formula; space group; case; method; remark; result; observed
MgZnSi2O6; I222; -; r²SCAN+D3(BJ)-ATM; -; "mean electronic relative permittivity 2.427; long-wavelength refractive index (mean over directions) 1.558"; -
FeAl; Pm-3m; -; MS-B86bl; -; volume 11.7 Å³ per atom; volume 12.32 Å³/atom (diffraction)
YO; P6₃/mmc; -; PET-OMat-S (machine-learned potential); -; volume 14.3 Å³ per atom; -
NiPt₃Al₈; Pm3̄m; -; PET-OMat-S (machine-learned potential); -; volume 17.0 Å³ per atom; -
Mn₂NiPt₉; P3̄m1; +1.6% biaxial strain parallel to (0001); WC; -; net magnetic moment 0.78 μB per atom; -
BiSF; Pnma; -; r²SCAN+D3(BJ)-ATM+SOC; -; formation energy -1.32 eV per atom; -
Ru2PtNi; Pmmm; -; vdW-DF-C09; -; volume 13.2 Å³ per atom; -
RhPt₅; C2/m; -; DFT-HSE06; -; lowest optical phonon at the zone centre (negative if imaginary) 80.54 cm⁻¹; -
Cd₂HfO₄; C2/m; -; PET-MAD-S 1.6 (machine-learned potential); -; lowest optical phonon at the zone centre (negative if imaginary) 59.41 cm⁻¹; -
Ba2ScSbO6; Fm-3m; +2.25% biaxial strain in the (001) plane; DFT-r2SCAN; without LO-TO splitting; highest zone-center phonon frequency 726 cm⁻¹; -
Sc₂S; I4/mmm; -; DFT-PBEsol; -; lowest optical phonon at the zone centre (negative if imaginary) 132.7 cm⁻¹; -
TiNbO₄; I4̄m2; +1% strain applied along the [001] axis; DFT-r2SCAN; -; net magnetic moment 0.11 μB per atom; -
Sn₂S₃Te; P3̄m1; +1% biaxial strain parallel to (0001), zero out-of-plane strain; r²SCAN+D3(BJ); -; "energy relative to the unstrained cell 2.273 meV/atom; mean in-plane stress, positive in tension 1.386 GPa"; -
AgSn₄; I4/mmm; -; PET-OMat-S (machine-learned potential); -; lowest optical phonon at the zone centre (negative if imaginary) 17.46 cm⁻¹; -
CaAl₂As₂; R3̄m; -; DFT-PBEsol; -; "shear modulus (Hill average) 39.48 GPa; Young's modulus (Hill average) 97.65 GPa; elastic constant C11 125.0 GPa; elastic constant C12 30.05 GPa; elastic constant C13 34.72 GPa; elastic constant C33 108.2 GPa"; -
La4Zn4As3P; Imm2; -; DFT-PBEsol; -; bulk modulus 82 GPa; -